Calculated properties

## SrAu5 in P6/mmm
LDA results
cell volume per atom: 20 A^3/atom
expt.: volume = 21.10 Å³/atom (diffraction)

## WMo in Amm2, -1.5% uniaxial strain along [010]
PBEsol results
cell volume per atom: 15 A^3/atom

## CaMgNH in I-4m2
r2SCAN results
cell volume per atom: 13 A^3/atom

## marcasite-type iron diselenide in Pnnm
PBEsol results
remark: doubtful
cell volume per atom: 17 A^3/atom
expt.: volume = 16.52 Å³/atom (198 K, diffraction)

## MgCdTe2 in P3m1
LDA results
cell volume per atom: 33 A^3/atom

## HfCoPt2Si4 in Pm
PBE results
cell volume per atom: 15 A^3/atom

## RuIr2Co in C2/m, +0.8% biaxial strain in the (001) plane
MACE-MPA-0 (machine-learned potential) results
cell volume per atom: 14 A^3/atom

## Ga3As2Sb in P3m1, -2% biaxial strain in the (0001) plane
PET-MAD-S 1.6 (machine-learned potential) results
cell volume per atom: 24 A^3/atom

## MnNBr in P-6m2, at 2 GPa
rVV10 results
remark: not the ground state
cell volume per atom: 18 A^3/atom

## Hf2Ti2VN5 in I4/mmm
PET-OMat-S (machine-learned potential) results
cell volume per atom: 10 A^3/atom

## Mg2SnSiN4 in I-4, -1.5% biaxial strain in the (100) plane
PBE results
cell volume per atom: 12 A^3/atom

## GeSi3 in P-6m2
PET-OMAD-S (machine-learned potential) results
cell volume per atom: 21 A^3/atom